Computed values

## CaB6 (Pm-3m)
LAK results
computed energy band gap: 0.17 eV
experiment: band gap 1.15 eV (cubic hexaboride, single crystal, ARPES combined with RIXS and x-ray absorption)

## BiSeI (Pnma), on the r2SCAN+rVV10 structure
PBE0 results
computed energy band gap: 2.78 eV
experiment: band gap 1.29 eV (powder, diffuse reflectance)

## orthorhombic lead chloride
r²SCAN, corrected for spin-orbit coupling results
computed energy band gap: 3.59 eV
experiment: band gap 4.86 eV (orthorhombic, 5 K, from n=1 and n=2 excitons, assumed hydrogenic, exciton series)

## InSb2Se4Br (C2/m, #12)
HSE06 results
computed energy band gap: 1.66 eV
experiment: band gap 1.35 eV (UV-vis diffuse reflectance)

## HgSb4S8 (C2/c)
r²SCAN0 results
computed energy band gap: 3.15 eV
experiment: band gap 1.68 eV (powder, diffuse reflectance absorption edge)

## strontium zirconate (Pnma, #62), structure relaxed at the r²SCAN level
G0W0 from r²SCAN results
computed energy band gap: 5.90 eV

## kesterite-type copper zinc germanium selenide, structure relaxed at the r²SCAN level
DD-r²SCANH with spin-orbit coupling results
computed energy band gap: 0.77 eV
experiment: band gap 1.38 eV (powder, diffuse reflectance)

## monazite lanthanum phosphate, structure relaxed at the r²SCAN level
r²SCANh results
computed energy band gap: 6.84 eV
experiment: optical gap 8.0 eV (host exciton creation energy near 10 K)

## LuCd4O(BO3)3 (Cm, #8), structure relaxed at the r²SCAN level
G0W0 from PBE results
computed energy band gap: 3.91 eV

## cesium arsenide (P63cm, #185), lattice parameters and atomic positions from r2SCAN+rVV10
DD-RSH-CAM with spin-orbit coupling results
computed energy band gap: 0.93 eV

## zinc monoarsenide (Pbca, #61), structure relaxed at the r²SCAN level
LAK results
computed energy band gap: 0.93 eV
experiment: band gap 0.9 eV (diffuse reflectance)

## B1 barium telluride
HSE06+D3 results
computed energy band gap: 2.20 eV

## triclinic ruthenium tetraphosphide, structure relaxed at the r²SCAN level
HSE06 with spin-orbit coupling results
computed energy band gap: 1.92 eV
experiment: band gap 0.64 eV (h, triclinic, powder, 400 to 550 K, thermal gap, twice the resistivity activation energy, resistivity vs temperature)

## Cs2AgVS4 (cesium silver vanadium sulfide) (Fddd, #70), lattice parameters and atomic positions from r2SCAN+rVV10
G0W0 from r²SCAN results
computed energy band gap: 2.87 eV

## BaCuTeF (P4/nmm), on the r2SCAN structure
HSE06 with spin-orbit coupling results
computed energy band gap: 1.72 eV
experiment: band gap 2.3 eV

## LaNiO2 (P4/mmm)
optB88-vdW results
computed energy band gap: 0.00 eV

## orthorhombic LaFeO3 (Pnma)
r²SCANh results
computed energy band gap: 3.11 eV

## β-lithium gallate, structure relaxed at the r²SCAN level
G0W0 from r²SCAN, plus r²SCAN's shift by spin-orbit coupling results
computed energy band gap: 6.20 eV
experiment: band gap 5.6 eV (orthorhombic)

## K3B6O10Br (R3m, #160)
revTPSS results
computed energy band gap: 5.63 eV

## Tl2TeI6 (P21/c, #14)
BEEF-vdW results
computed energy band gap: 1.72 eV
experiment: optical gap 1.47 eV (optical)

## rock-salt terbium nitride
BEEF-vdW results
remark: 4f levels left out
computed energy band gap: 0.11 eV

## baddeleyite-type hafnium oxide, structure relaxed at the r²SCAN level
r²SCAN with its own U and V results
computed energy band gap: 5.46 eV
experiment: band gap 5.7 eV (monoclinic)

## CsCl-type thallium bromide
OFR2 results
computed energy band gap: 1.93 eV
experiment: band gap 2.68 eV

## Tl2Cu2SnS4 (thallium copper tin sulfide) (Ibam, #72)
r²SCANh results
computed energy band gap: 1.09 eV
experiment: band gap 1.4 eV (powder)